DFT results

At the HSE06 level, the B3P2As(11-20) surface [P3m1, #156] (6.5 Å thick film) shows an electron affinity of 4.76 eV.

At the AM05 level, the ScAgF4(110) surface [P21/c, #14] (9.7 Å thick film) shows an electron affinity of 4.00 eV.

According to r²SCAN+SOC, the Hf2Nb3TiC6(100) surface [C2/m, #12] (14.3 Å thick film) has an E_vac − EF of 3.51 eV.

According to r2SCAN, the (100) surface of SrInP [Pnma] (3.7 Å film) has an electron affinity of 3.17 eV.

According to HSE06, InGaSe3 [Cc] has a length of lattice vector a of 7.006 Å, a cell parameter along the b axis of 12.14 Å, a c-axis length of 7.016 Å, a mass density of 5.033 g/cm^3, an average distance from each atom to its closest neighbor of 2.427 Å and a conventional unit cell angle β of 111.2 °.

At the PBEsol level, O substituting for N (next to 3 Al and 3 Y) in Y3Sc2Al2N7 [C2/m] (1 in 21) shows a length of lattice vector a of 5.568 Å, a cell parameter along the b axis of 3.209 Å, a c-axis length of 18.35 Å, a mean distance between the dopant and its 6 nearest neighbours of 2.332 Å and a ΔV/V (per-atom volumes) of -0.169 %.

At the r²SCAN+D3(BJ) level, a two-dimensional structure of CuSe2Cl [P21/c, #14] (3-layer) shows a reciprocal of the direction-averaged inverse hole effective mass of 0.884 m_e.

According to r2SCAN, Al6N4AsP [Cm, #8] has a reciprocal of the direction-averaged inverse hole effective mass of 1.003 m_e, a G_VRH of 87.03 GPa, a Young's modulus (Voigt–Reuss–Hill average) of 219.7 GPa, a mixing energy relative to Al3N2P and Al3N2As in the Cmc21 structure of 1.555 meV atom⁻¹, a Hill-averaged Poisson ratio of 0.262 and a polycrystalline longitudinal sound velocity of 8.913 km/s.

At the PBEsol+DMFT level, TaRu2 [Fd-3m, #227] shows a calculated energy band gap of 0.00 eV.

According to DD-r²SCANH, wurtzite-derived Mg2PN3 has a calculated largest spacing between adjacent energy levels near the Fermi level of 6.169 eV and a calculated gap between the highest occupied and lowest unoccupied levels of 6.169 eV. As measured, it has a band gap of 5.0 eV (powder, diffuse reflectance).

According to PBEsol, the (100) surface of FeIr2Ni8 [C2/m] (12.3 Å film) has a magnetic moment of 0.81 μ_B/atom.

According to SCAN+rVV10, the Ir4Cu(101) surface [I4/m, #87] (6.4 Å thick film) (remark: doubtful: it includes the strain energy of another functional's geometry) has a surface formation energy of 3.38 J/m^2.

At the HISS level, Lu substituting for Ba in cubic BaF2 [Fm-3m] (1 in 8) shows a calculated largest spacing between adjacent energy levels near the Fermi level of 7.932 eV, a calculated gap between the highest occupied and lowest unoccupied levels of 1.083 eV, a total spin magnetic moment of the cell of 1 Bohr magnetons and a largest atomic spin magnetic moment of 0.021 Bohr magnetons. When undoped BaF2 (Fm-3m) is measured, the band gap is 10.5 eV.

At the r²SCAN+D3(BJ) level, a two-dimensional structure of RhTeCl [C2/m, #12] (2-layer) shows an electron affinity of 4.41 eV.

At the r2SCAN level, a neutral Sn vacancy in V6AlSn [Pm-3] (32-atom cell) (remark: doubtful: the average over energy may be far from the value at the Fermi level itself, and can even change the other way) shows a mean density of states in a window of roughly ±0.4 eV centred on EF of 1.433 states/eV per atom.

At the HSE06 level, neutral Va(P) in UNi2P2 [I4/mmm, #139] (supercell size: 25 atoms) shows a mean density of states in a window of roughly ±0.4 eV centred on EF of 0.295 states/eV per atom, a DOS spin polarization near EF of 16.79 %, a total spin magnetic moment of the cell of 9.984 Bohr magnetons and a largest atomic spin magnetic moment of 1.917 Bohr magnetons.